First-principles data

## ScGa(BO$_{3}$)$_{2}$ (R$\bar{3}$)
PBE results
volume per atom: 10 Å³ per atom

## Dion–Jacobson layered perovskite CsLaTa$_{2}$O$_{7}$
r²SCAN results
volume per atom: 16 Å³ per atom

## CsMoF$_{6}$ (P$\bar{1}$)
r2SCAN+U results
volume per atom: 18 Å³ per atom

## Cs$_{2}$HgPdF$_{6}$ (I4/mmm), ISPIN = 1
r²SCAN results
volume per atom: 19 Å³ per atom

## NaHgBi (P4/nmm)
r²SCAN results
volume per atom: 29 Å³ per atom

## Rb3CrO(CO3)2 (Cmmm)
r2SCAN+U results
volume per atom: 15 Å³ per atom

## Ca$_{2}$Os$_{3}$B$_{5}$ (C2)
r²SCAN results
volume per atom: 14 Å³ per atom
expt.: volume 14.06 Å³/atom (diffraction)

## SrPd$_{2}$AuSi$_{2}$ (Cmmm)
r²SCAN results
volume per atom: 18 Å³ per atom

## Na$_{3}$BaNbO$_{5}$ (C2/m)
r2SCAN+rVV10 results
volume per atom: 15 Å³ per atom

## Ca$_{2}$SnCl$_{6}$ (R$\bar{3}$)
r2SCAN+rVV10 results
volume per atom: 28 Å³ per atom

## Mn$_{5}$ZrSi$_{8}$O$_{24}$ (P4/nbm)
r2SCAN+U+rVV10 results
volume per atom: 11 Å³ per atom

## NiAs-type TiAs (P63/mmc)
r²SCAN results
volume per atom: 18 Å³ per atom

## Cr$_{4}$AlGeC$_{2}$ (P$\bar{6}$m2)
r²SCAN results
volume per atom: 12 Å³ per atom

## Zr$_{2}$Sb (I4/mmm)
PBE results
volume per atom: 23 Å³ per atom

## NbI$_{5}$ (P$\bar{1}$)
r2SCAN+D4 results
volume per atom: 40 Å³ per atom
expt.: volume 37.95 Å³/atom (diffraction)

## KLaTcO$_{4}$ (P4/nmm)
r²SCAN results
volume per atom: 15 Å³ per atom